Computed values

Crystal; Space group; System; experimental value; Theory; Remark; Result
GaBP2; No. 115; uniaxial [100] strain of -1.6%; -; PBEsol on HSE06 bands + SOC; -; "electron mobility at 300 K (mean over directions) 1362 cm²/(V s); electron mobility at 300 K (across the stress, on average) 1505 cm²/(V s)"
Na6AgAuO2; P-6m2; -; -; DFT-PBEsol; doubtful; hole mass (harmonic mean over directions) 1.940 m_e
LaAgF4; P4/mmm; -; -; DFT (LDA); -; energy of formation -3.18 eV per atom
Na3AuTe2; No. 167; -; -; PET-OMat-S (machine-learned potential); -; lowest optical phonon at the zone centre (negative if imaginary) 40.25 cm⁻¹
In3Al2GaSb6; P31m; +0.75% biaxial strain in the (0001) plane; -; DFT (LDA); -; "energy relative to the unstrained cell 1.195 meV/atom; mean in-plane stress, positive in tension 0.811 GPa"
ScZrRhCu; No. 216; -; -; vdW-DF3-opt2; -; volume 17.0 Å³ per atom
CClN; No. 59; under an applied pressure of 6 GPa; -; HISS; -; calculated smallest direct gap 7.686 eV
Ca2AuO2Br; No. 166; -; -; r2SCAN+D3(BJ); doubtful; hole mass (harmonic mean over directions) 7.325 m_e
Al3AsSb2; P3m1; -; -; PET-OMAD-S (machine-learned potential); -; "shear modulus (Hill average) 29.60 GPa; Young's modulus (Hill average) 75.14 GPa; elastic constant C11 98.40 GPa; elastic constant C12 33.60 GPa; elastic constant C13 29.07 GPa; elastic constant C33 107.9 GPa"
NaBeSb; P-6m2; -; NaBeSb (P63/mmc): volume 23.10 Å³/atom (diffraction); DFT (LDA); -; volume 22.4 Å³ per atom
ZrP2O6F2; No. 164; +3% (0001) biaxial strain, out-of-plane dimension fixed; -; DFT (LDA); -; calculated band gap 3.72 eV
As2SSe2; R-3m; +3% biaxial strain in the (0001) plane, other dimensions held; -; B1WC; -; calculated smallest direct gap 0.965 eV
ScIrGa5; P4/mmm; -; -; PET-OMat-S (machine-learned potential); -; "elastic constant C44 45.00 GPa; Poisson's ratio (Hill average) 0.310; longitudinal speed of sound in a polycrystal 4.308 km/s; transverse speed of sound in a polycrystal 2.261 km/s; elastic Debye temperature 289.7 K"
ZnTl2SnAs4; No. 121; -; -; DFT-PBEsol; -; volume 27.5 Å³ per atom
MoCu2Al; No. 194; -; -; SevenNet-0 (machine-learned potential); -; volume 14.0 Å³ per atom
HgTe; F-43m; -3% biaxial strain in the (001) plane; HgTe (zinc blende, F-43m): highest zone-centre phonon 116 cm⁻¹ (film, 1.5 K, resonant Raman scattering); Stillinger-Weber (force field); without LO-TO splitting; top optical phonon 175 cm⁻¹
CdZn2S3; Cmc21; -; -; hybrid DFT (HSE06); -; calculated smallest direct gap 2.832 eV
Ti4Si3GeTe4; I-42m; -; -; DFT-PBEsol; -; energy of formation -0.68 eV per atom
L12 Pt3Al; -; (110)-plane biaxial strain: +1.6%; -; r2SCAN+SOC; -; "density of states within about 0.2 eV of the Fermi level 0.626 states/eV per atom; mean Fermi velocity 3.603 10⁵ m/s; energy relative to the unstrained cell 9.577 meV/atom; mean in-plane stress, positive in tension 6.424 GPa"
Ca2InSbO6; No. 12; (100)-plane biaxial strain: -1.6%; -; DFT (r2SCAN); without LO-TO splitting; top optical phonon 778 cm⁻¹
HBr phase III; Cmc21; at 1.5 GPa; -; SCAN0; -; calculated smallest direct gap 6.987 eV
BeZnGe2N4; No. 82; under an applied pressure of 4.5 GPa; -; DFT (r2SCAN); -; change in volume -2.165 %
stannite Cu2HgGeS4; -; [001], [110] shear strain component = +3.38%; -; DFT-PBEsol; without LO-TO splitting; top optical phonon 369 cm⁻¹
B1 ScS; -; uniaxial [110] strain of +1.2%; -; r2SCAN-L; -; "density of states within about 0.2 eV of the Fermi level 0.549 states/eV per atom; mean Fermi velocity 6.984 10⁵ m/s; energy relative to the unstrained cell 0.927 meV/atom; uniaxial stress, positive in tension 1.429 GPa"
Sc3RhNi2; No. 123; -; -; r2SCAN+rVV10; -; energy of formation -0.67 eV per atom
LiSbS; No. 12; under an applied pressure of 3 GPa; -; HISS; doubtful; calculated smallest direct gap 0.912 eV
MoP2; Cmc21; -1% biaxial strain in the (100) plane; -; hybrid DFT (HSE06); -; "density of states within about 0.2 eV of the Fermi level 0.127 states/eV per atom; energy relative to the unstrained cell 4.090 meV/atom; mean in-plane stress, positive in tension -4.581 GPa"
ordered CuSn0.5Si0.5As2; No. 121; -; -; PET-OMAD-S (machine-learned potential); -; bulk modulus 73 GPa
AgSb; No. 38; -; -; MS-PBEl; doubtful: it includes the strain energy of another functional's geometry; energy of formation 0.14 eV per atom
SbSBr; No. 12; -; SbSBr (Pnma): band gap 2.22 eV; vdW-DF2; -; calculated smallest direct gap 1.563 eV
ordered Sn0.5Ge0.5Se0.5Te0.5; No. 99; under an applied pressure of 3 GPa; -; DFT-PBEsol; -; change in volume -5.860 %
Ga2AlSbAs2; No. 8; -; -; DFT (r2SCAN); -; mean distance from the Sb site to its 4 nearest neighbours 2.631 Å